DFT results

AgIO3 (silver iodate) [Pca2_1] / rVV10 / average volume per atom 15.8 Å3/atom; vs measured: volume 15.94 Å³/atom (diffraction)
fluorite-type LuH2 [Fm-3m] / HSE06+D3 / average volume per atom 10.1 Å3/atom; vs measured: volume 10.62 Å³/atom (diffraction)
fluorite-type strontium chloride / DFT-PBEsol / average volume per atom 27.5 Å3/atom; vs measured: volume 28.23 Å³/atom (diffraction)
K2CuGa3Se6 [C2/c] / DFT-PBEsol / average volume per atom 25.9 Å3/atom; vs measured: volume 26.18 Å³/atom (293 K, diffraction)
rock-salt NaCl [Fm-3m] / rev-vdW-DF2 / average volume per atom 22.2 Å3/atom; vs measured: volume 22.19 Å³/atom (diffraction)
NaCl-type strontia / DFT-r2SCAN / average volume per atom 17.2 Å3/atom; vs measured: volume 17.01 Å³/atom (diffraction)
rock-salt CaTe [Fm-3m] / rVV10 / average volume per atom 32.8 Å3/atom; vs measured: volume 31.93 Å³/atom (diffraction)
zinc-blende gallium antimonide [F-43m] / DFT-PBE / average volume per atom 30.0 Å3/atom
GdSi [Pnma] / r2SCAN+D3 / average volume per atom 21.9 Å3/atom; vs measured: volume 22.12 Å³/atom (diffraction)
WOF4 [P-1] / BEEF-vdW / average volume per atom 16.2 Å3/atom; vs measured: WOF4 (C2/m): volume 14.86 Å³/atom (diffraction)
Cs5P5Se12 [P-4] / BEEF-vdW / average volume per atom 36.8 Å3/atom; vs measured: volume 33.46 Å³/atom (292 K, diffraction)
OsSb2 (osmium diantimonide) [Pnnm] / DFT-HSE06 / average volume per atom 21.2 Å3/atom; vs measured: volume 21.26 Å³/atom (diffraction)